Computed values

1. PbRu(CN)4 in P2_1: r2SCAN meta-GGA ε_inf 3.67
2. CaLaInBr6 in P-6: r2SCAN meta-GGA ε_inf 4.47, minimum optical vibrational frequency 17 1/cm, highest phonon frequency 205 1/cm
3. Ac2MgZrO6 in P2_1/m: r2SCAN meta-GGA ε_inf 4.28, wavenumber of the lowest optical phonon at the Γ point 68 1/cm, highest optical phonon frequency for q → 0 including the nonanalytic term 730 1/cm, mean infrared-active phonon frequency 161 1/cm
4. HgSO4 in Pmn2_1: r2SCAN meta-GGA ε_inf 3.58
5. Li4(CN2)F2 in C2/m: HSE06 hybrid DFT ε_inf 2.29, wavenumber of the lowest optical phonon at the Γ point 152 1/cm, highest optical phonon frequency for q → 0 including the nonanalytic term 2205 1/cm
6. Nb2O5 in P2: HSE06 hybrid DFT ε_inf 4.93, wavenumber of the lowest optical phonon at the Γ point 66 1/cm, highest optical phonon frequency for q → 0 including the nonanalytic term 1014 1/cm
7. Cd(SCN)2 in Pnnm: r2SCAN meta-GGA ε_inf 3.27, wavenumber of the lowest optical phonon at the Γ point 16 1/cm, highest optical phonon frequency for q → 0 including the nonanalytic term 2215 1/cm
8. Cs2AgYCl6 in Fm-3m: r2SCAN meta-GGA ε_inf 3.03
9. KNa2BeF5 in I4/mcm: r2SCAN meta-GGA ε_inf 1.90, minimum optical vibrational frequency 70 1/cm, highest optical phonon frequency for q → 0 including the nonanalytic term 921 1/cm, Pekar factor 1/ε∞ − 1/ε_0 0.374
10. PbLaLuS4 in Pnma: DFT (PBEsol) ε_inf 8.72, wavenumber of the lowest optical phonon at the Γ point 32 1/cm, highest optical phonon frequency for q → 0 including the nonanalytic term 313 1/cm, mean infrared-active phonon frequency 114 1/cm
11. Li2TiWO6 in Pnn2: r2SCAN meta-GGA ε_inf 5.04, wavenumber of the lowest optical phonon at the Γ point -110 1/cm, highest optical phonon frequency for q → 0 including the nonanalytic term 869 1/cm
12. LiSc(CN2)2 in C2/m: HSE06 hybrid DFT ε_inf 3.83, wavenumber of the lowest optical phonon at the Γ point 153 1/cm, highest optical phonon frequency for q → 0 including the nonanalytic term 2306 1/cm
13. NaZnP in P4/nmm: r2SCAN meta-GGA ε_inf 7.86, wavenumber of the lowest optical phonon at the Γ point 117 1/cm, highest optical phonon frequency for q → 0 including the nonanalytic term 321 1/cm, mean infrared-active phonon frequency 203 1/cm
14. PbBrCl3 in P2_1/m: r2SCAN meta-GGA ε_inf 4.30
15. pseudobrookite Sc2TiO5: r2SCAN meta-GGA ε_inf 4.44, minimum optical vibrational frequency 102 1/cm, highest optical phonon frequency for q → 0 including the nonanalytic term 861 1/cm, refractive index for light polarised along the slowest principal axis 2.14, largest principal Born effective charge of Sc 3.98 e
16. Cs10Zr5AsF27 in Cm: r2SCAN meta-GGA ε_inf 2.70, minimum optical vibrational frequency 23 1/cm, highest optical phonon frequency for q → 0 including the nonanalytic term 567 1/cm, largest principal Born effective charge of Zr 11.26 e, refractive index for light polarised along the slowest principal axis 1.81
17. BiB3O6 in P2/c: r2SCAN meta-GGA ε_inf 3.39, wavenumber of the lowest optical phonon at the Γ point 70 1/cm, highest optical phonon frequency for q → 0 including the nonanalytic term 1505 1/cm [experiment: BiB3O6 (monoclinic, C2): electronic permittivity = 2.9 (single crystal, along b, 300 K, polarized IR reflectivity)]
18. Sr2H3I in P-3m1: r2SCAN meta-GGA ε_inf 4.22
19. Rb2B2Se7 in C2/c: r2SCAN meta-GGA ε_inf 4.74
20. Hg2As3I in C2/c: r2SCAN meta-GGA ε_inf 13.54
21. Sr5Ca4C9S3 in P2_1: r2SCAN meta-GGA ε_inf 5.59, wavenumber of the lowest optical phonon at the Γ point 37 1/cm, highest optical phonon frequency for q → 0 including the nonanalytic term 1726 1/cm
22. K4Ba2Bi2O in I4/mmm: r2SCAN meta-GGA ε_inf 7.12
23. BeB2S4 in P4_2/m: r2SCAN meta-GGA ε_inf 3.27, wavenumber of the lowest optical phonon at the Γ point 33 1/cm, highest optical phonon frequency for q → 0 including the nonanalytic term 970 1/cm, mean infrared-active phonon frequency 556 1/cm
24. AgTaO3 in R-3c: r2SCAN meta-GGA ε_inf 5.92, wavenumber of the lowest optical phonon at the Γ point 50 1/cm, highest optical phonon frequency for q → 0 including the nonanalytic term 927 1/cm, mean infrared-active phonon frequency 55 1/cm